Crystal & Space group & Case & Theory & Result & experimental value \\
\hline
C4Cs4CuRh & P-3m1, No. 164 & +4.5% biaxial strain in the (11-20) plane & vdW-DF & energy relative to the unstrained cell 37.72 meV/atom; mean in-plane stress, positive in tension 3.994 GPa & - \\
Hf2LiO6Sc & Pmm2, No. 25 & - & MACE-MPA-0 (machine-learned potential) & volume 14.2 Å³/atom & - \\
Pb3S2Se4Zn3 & P4mm, No. 99 & - & PET-MAD-S 1.6 (machine-learned potential) & volume 24.5 Å³/atom & - \\
delta-HfN & - & - & r²SCAN & volume 11.6 Å³/atom & volume 11.53 Å³/atom (diffraction) \\
K4S4Sn & P-43m, No. 215 & - & GW (G0W0 from PBE) & calculated smallest direct gap 3.498 eV & - \\
P2SrZn2 & P-3m1, No. 164 & - & PW91 & calculated smallest direct gap 0.942 eV & smallest direct gap 1.89 eV (powder, diffuse reflectance) \\
CuI & - & sheet, +1.5% uniaxial strain in its plane, at right angles to a shortest lattice vector & PBE & electron affinity 2.72 eV & - \\
Au4Fe & R-3m, No. 166 & - & EAM (force field) & lowest optical phonon at the zone centre (negative if imaginary) 32.97 cm⁻¹ & - \\
O4TiV & I-4m2, No. 119 & started as F222 & SevenNet-0 (machine-learned potential) & energy relative to the Pmn21 structure -12.08 meV/atom & - \\
perovskite-type BRh3Y & - & - & LDA & volume 14.0 Å³/atom & volume 14.44 Å³/atom (diffraction) \\
Y6InC2Pb & P4/mmm & - & PET-OMAD-S (machine-learned potential) & lowest optical phonon at the zone centre (negative if imaginary) 69.98 cm⁻¹ & - \\
CNbTa & P2/m, No. 10 & +0.5% biaxial strain in the (001) plane & PBEsol & longest distance from C to its first shell of neighbours 2.185 Å; strain normal to the (001) plane -0.358 % & - \\